Compound, Symmetry, Theory, V/N [Å³/atom], lab value
CsHf6N8, P-3m1, r2SCAN+rVV10, 15, -
Ba3PN, Pnma, r2SCAN, 29, -
Ti2IrAu2, I4/mmm, r2SCAN, 16, -
Ge2Si, P42/ncm, r2SCAN+rVV10, 22, -
Ca1 Mg1 O26 Zr12, No. 148, r2SCAN+rVV10, 12, -
Ba31 Ca1 N32 Si1 Ti7, No. 1, r2SCANh, 21, -
Hf6 N12 Sc5, No. 12, r2SCAN, 12, -
SbAs3O6, P212121, PBEsol, 16, -
K1 P4 Pa2 Sc1, No. 166, r2SCAN, 25, -
N8 Re2 Zn5, No. 119, HSE06, 13, -
Ba3 Ga1 N3, No. 12, r2SCAN, 20, -
Hf1 P2 Sc1, No. 129, r2SCAN+rVV10, 18, -
Pd1 Ra1 Si1, No. 62, r2SCAN, 29, -
alpha-Cs2MoO4, Pnma, r2SCAN, 23, volume = 23.15 Å³/atom (diffraction)
Ba16Sr7PtU8O48, I4/mmm, PBEsol, 17, -
CsNa2Sb, Fm-3m, HSE06+D3, 30, -